| formula | space group | case | functional | S-wave velocity of the polycrystalline material [km s⁻¹] | Debye temperature (elastic) [K] | expt. |
|---|---|---|---|---|---|---|
| InBPSb | R3m, #160 | biaxial ε∥ = +1.5%, (0001) plane | GGA-PBEsol | 2.922 | 344.0 | - |
| NaAgCl2 | P4/mmm, #123 | - | GGA-PBEsol | 1.810 | 220.5 | - |
| ordered Ga0.5Al0.5P | P-4m2, #115 | biaxial ε∥ = -1%, (001) plane | GGA-PBEsol | 3.872 | 472.2 | - |
| ordered K1.25Na0.75S | P-43m, #215 | - | GGA-PBEsol | 2.088 | 226.1 | - |
| SnPbTe2 | P4/mmm, #123 | - | GGA-PBEsol | 1.970 | 204.5 | Pb0.50Sn0.50Te (alloy, NaCl structure, Fm-3m): Debye temperature = 181.7 K (from elastic constants, from room-temperature elastic constants) |
| ordered Zr0.75Ti0.25O2 | C222, #21 | - | PET-OMAD-S (machine-learned potential) | 2.797 | 396.8 | - |
| Y3AgIr2 | P-3m1, #164 | - | PET-OMAD-S (machine-learned potential) | 1.952 | 239.2 | - |
| Be4SeS3 | P-43m | - | PET-OMAD-S (machine-learned potential) | 4.489 | 602.1 | - |
| α-germanium telluride | - | biaxial ε∥ = +1.5%, (0001) plane | GGA-PBEsol | 2.056 | 227.3 | unstrained GeTe (R3m): transverse speed of sound = 1.74 km/s (polycrystal, 300 K, resonant ultrasound); unstrained GeTe (trigonal, distorted NaCl, R3m): Debye temperature = 205 K (calorimetric, 3-D Debye fit to heat capacity, 50 K to room temperature) |
| RbYS2 | R-3m | -3% biaxial strain in the (0001) plane | GGA-PBEsol | 2.809 | 316.7 | - |
| TaW2Ti | Pmmm, #47 | - | GGA-PBEsol | 2.106 | 280.1 | - |
| ordered Mg2Si0.75Ge0.25 | Pm-3m, #221 | - | DFT-LDA | 4.402 | 527.2 | - |
| ordered Sc0.5Ga0.5N | P3m1, #156 | biaxial ε∥ = +1.5%, (0001) plane | GGA-PBEsol | 3.499 | 498.3 | - |
| K2HCl | P4/mmm, #123 | - | GGA-PBEsol | 2.455 | 269.2 | - |
| zinc-blende ZnS | - | uniaxially strained by +1.5% along [111] | GGA-PBEsol | 2.875 | 356.3 | unstrained ZnS (sphalerite, F-43m): transverse speed of sound = 2.56 km/s (mean value for mineral); unstrained ZnS (zincblende, F-43m): Debye temperature = 315 K |
| TaW2 | Fmmm, #69 | - | GGA-PBEsol | 2.517 | 331.2 | - |
| ordered K0.25Li0.75I | Pm-3m, #221 | - | GGA-PBE | 1.583 | 162.8 | - |
| ordered K0.5Na0.5F | P4/mmm, #123 | - | GGA-PBEsol | 2.914 | 382.4 | - |
| ordered Sn0.25Si0.75 | P-4m2, #115 | uniaxially strained by -1.6% along [100] | GGA-PBEsol | 3.581 | 416.4 | - |
| B1 potassium hydride | - | - | DFT-LDA | 2.791 | 337.7 | - |
| Hf3NbC4 | Pm-3m, #221 | - | GGA-PBEsol | 4.133 | 595.3 | - |
| rutile germanium dioxide | P42/mnm, #136 | biaxial ε∥ = +1.5%, (001) plane | GGA-PBEsol | 4.557 | 707.0 | unstrained GeO2 (rutile, P42/mnm): transverse speed of sound = 4.9 km/s (298 K); unstrained GeO2 (tetragonal, P42/mnm): Debye temperature = 870 K |
| ordered CdSe0.5S0.5 | Cm, #8 | - | GGA-PBEsol | 1.733 | 195.2 | - |
| ordered Sc0.75Al0.25N | I4/mmm, #139 | biaxial ε∥ = +1%, (001) plane | GGA-PBEsol | 6.128 | 913.7 | - |
| wurtzite zinc telluride | P63mc, #186 | - | GGA-PBEsol | 2.034 | 222.8 | ZnTe (F-43m): Debye temperature = 223 K |
| Zr2CN | P4/mmm, #123 | - | PET-OMAD-S (machine-learned potential) | 4.643 | 664.5 | - |
| NbPt2 | Immm | - | GGA-PBEsol | 2.685 | 358.2 | - |
| AlHfC2 | P-6m2, #187 | - | GGA-PBEsol | 2.938 | 415.9 | - |
| ordered MgTe0.25Se0.75 | Cm, #8 | - | PET-OMAD-S (machine-learned potential) | 1.909 | 211.4 | - |
| Mg3CdTe4 | P-43m | - | PET-OMAD-S (machine-learned potential) | 1.532 | 159.7 | - |
| low cristobalite (silica) | - | - | GGA-PBEsol | 4.225 | 545.5 | Debye temperature = 475 K (α-cristobalite, calorimetric, low-temperature limit, approximate); SiO2 (amorphous): transverse speed of sound = 3.76 km/s |
| Zn2STe | P-4m2 | +3% biaxial strain in the (001) plane | GGA-PBEsol | 2.309 | 266.5 | - |